DFT results

1. aluminum monotelluride (C2/m): HSE06+D3 formation energy per atom -0.4 eV per atom
2. Bi3V2Br4 (P-1): r2SCAN+rVV10 formation energy per atom -0.8 eV per atom
3. ScHfGe4 (C2/m): r2SCAN meta-GGA formation energy per atom -0.6 eV per atom
4. Ti4Sn14IrTaO40 (P-1): r2SCANh formation energy per atom -2.2 eV per atom
5. chalcopyrite cadmium germanium arsenide (I-42d): r2SCAN meta-GGA formation energy per atom -0.2 eV per atom; vs measured: formation enthalpy -64.8 kJ/mol
6. PrRhS3 (Pnma): r2SCAN meta-GGA formation energy per atom -1.5 eV per atom
7. Y11Ga20VO48 (C2): r2SCANh formation energy per atom -2.8 eV per atom
8. SmMgSn (I4/mmm): r2SCAN meta-GGA formation energy per atom -0.7 eV per atom
9. ordered Mg0.5Cd0.5S (R-3m): r2SCAN+rVV10 formation energy per atom -1.2 eV per atom
10. LiHf4Cu2Si4P2Se2Cl (I4/mmm): r2SCAN+rVV10 formation energy per atom -1.0 eV per atom
11. CsPd2InGe (P4/nmm), spin-paired calculation: r2SCAN+rVV10 formation energy per atom -0.4 eV per atom
12. Ca4(CN2)N2 (Pnma): r2SCAN+rVV10 formation energy per atom -1.0 eV per atom
13. K11Pt4(HSO3)4(SO3)4Br2Cl7 (P1): r2SCAN meta-GGA formation energy per atom -1.5 eV per atom
14. Ba3La5Ga12 (P-6m2): r2SCAN+rVV10 formation energy per atom -0.7 eV per atom
15. Fe2Pt (I4_1/amd): r2SCAN meta-GGA formation energy per atom -0.2 eV per atom
16. Er3Zr3RuPd2 (P-62m): r2SCAN meta-GGA formation energy per atom -0.5 eV per atom
17. Hf9Hg5C8 (P-3m1): r2SCAN meta-GGA formation energy per atom -0.8 eV per atom
18. Zr7Te6 (Immm): r2SCAN+rVV10 formation energy per atom -0.9 eV per atom
19. Pb3Ta2SeS3 (R3m): vdW-DF3-opt2 formation energy per atom -0.8 eV per atom
20. tetragonal tungsten trioxide (P4/ncc): r2SCAN+U formation energy per atom -2.2 eV per atom; vs measured: WO3 (P21/c): formation enthalpy -842.9 kJ/mol
21. K2HgTe (Fm-3m): r2SCAN+rVV10 formation energy per atom -0.9 eV per atom
22. TiSiAs (Pnma): r2SCAN meta-GGA formation energy per atom -0.6 eV per atom
23. Mg3B2N4 (Ccce): HSE06 hybrid DFT formation energy per atom -0.9 eV per atom
24. HfSn2F8 (C2/m): r2SCAN+rVV10 formation energy per atom -3.2 eV per atom
25. barium aluminum niobate (R-3m): r2SCAN meta-GGA formation energy per atom -3.2 eV per atom
26. K3Hf6N8 (P-31m): r2SCAN meta-GGA formation energy per atom -1.5 eV per atom
27. SrBiNiTaO6 (R3): HSE06 hybrid DFT formation energy per atom -2.3 eV per atom
28. FeAl(PO4)2 (C2): r2SCAN+U formation energy per atom -2.6 eV per atom
29. Cu2W4O11Te2 (I4/mmm): r2SCAN meta-GGA formation energy per atom -1.8 eV per atom
30. ZnV7O17 (C2/m): r2SCAN+U formation energy per atom -2.3 eV per atom
31. BiRhS (P2_13): r2SCAN+rVV10 formation energy per atom -0.5 eV per atom
32. Ac3BSe6 (Cmc2_1): r2SCAN meta-GGA formation energy per atom -1.8 eV per atom